| compound | symmetry | case | method | result | observed |
|---|---|---|---|---|---|
| ordered Si0.5Ge0.25Sn0.25 | R-3m, #166 | - | hybrid DFT (HSE06) | formation energy from the elements 0.13 eV/atom | - |
| wurtzite gallium mononitride | - | ε_[1-100] = -1.2%, uniaxial | GFN1-xTB (tight binding) | strain energy 0.855 meV per atom; uniaxial stress (tension positive) -1.762 GPa | - |
| MgHfN2 | R-3m, #166 | at a pressure of 7.5 GPa | SevenNet-l3i5 (machine-learned potential) | mean atomic volume 11.0 A^3/atom | - |
| Mg2GaBiO6 | R3 | - | DFT-PBEsol | lowest optical phonon frequency at Γ (imaginary shown as negative) 173.9 1/cm | - |
| Y2CrN3 | C2/m, #12 | - | hybrid DFT (HSE06) | net spin moment 0.00 Bohr magnetons per atom | - |
| Na2PbGeSe4 | Cm, #8 | - | DFT-PBEsol | harmonic mean of the directional hole effective masses 0.659 mₑ | - |
| ordered ZnS0.5Se0.5 | P-4m2, #115 | - | MACE-MPA-0 (machine-learned potential) | mean atomic volume 21.9 A^3/atom | - |
| Sc2S3 | P21/m | - | PET-MAD-S 1.6+D3(BJ) (machine-learned potential) | formation energy from the elements -2.27 eV/atom | Sc2S3 (Fddd): formation enthalpy -1171.5 kJ/mol (298 K) |
| SrCd2Ge2 | I4/mmm, #139 | - | MACE-MPA-0 (machine-learned potential) | mean atomic volume 24.3 A^3/atom | volume 24.18 Å³/atom (diffraction) |
| Cu2CdHfSe2Te2 | Fmm2 | - | DFT-PBEsol | mean atomic volume 26.2 A^3/atom | - |
| Mg4TaNbN6 | Cm | - | DFT-PBEsol | transverse sound velocity vt of the polycrystalline aggregate 2.991 km s⁻¹; θD^el 424.1 K | - |
| 2H-tungsten(IV) selenide | - | at a pressure of 1.5 GPa | PET-OMat-S+D3(BJ) (machine-learned potential) | average κL at 300 K 35.52 W m⁻¹ K⁻¹; κph(300 K) perpendicular to the c axis 51.05 W m⁻¹ K⁻¹; c-axis component of the lattice thermal conductivity tensor at 300 K 4.466 W m⁻¹ K⁻¹; lattice thermal conductivity (κxx + κyy + κzz)/3 at 300 K with one isotope per element 39.02 W m⁻¹ K⁻¹ | WSe2 (P63/mmc) at ambient pressure: thermal conductivity 2.45 W/(m K) (along c, 295 K, time-domain thermoreflectance), thermal conductivity 40 W/(m K) (in the basal plane, 295 K, time-domain thermoreflectance) |
| Al6BAs7 | R3m, #160 | at the lattice parameters of Al6BP7 | hybrid DFT (HSE06) | computed band gap 1.37 eV | - |
| FrScTe2 | P63/mmc, #194 | - | DFT-PBEsol | mean atomic volume 35.2 A^3/atom | - |
| orthorhombic perovskite yttrium indate | - | - | CHGNet 0.3.0+D3(BJ) (machine-learned potential) | lowest optical phonon frequency at Γ (imaginary shown as negative) 55.74 1/cm | - |
| Ag2ZnSnS4 | I-42m | +1% biaxial strain in the (110) plane | hybrid DFT (HSE06) | unit-cell edge length a 5.521 Å; lattice constant c 12.34 Å; density ρ 4.664 g/cm³; average nearest-neighbor distance ⟨dNN⟩ 2.433 Å; minimum first-shell coordination distance d_min of Ag 2.577 Å; longest Ag–X distance (X = first-shell neighbor) 2.584 Å | unstrained Ag2ZnSnS4 (pirquitasite, I-4): density 4.822 g/cm³ (X-ray density, natural mineral); unstrained Ag2ZnSnS4 (pirquitasite, stannite type, I-42m): a = 5.786, c = 10.829 Å |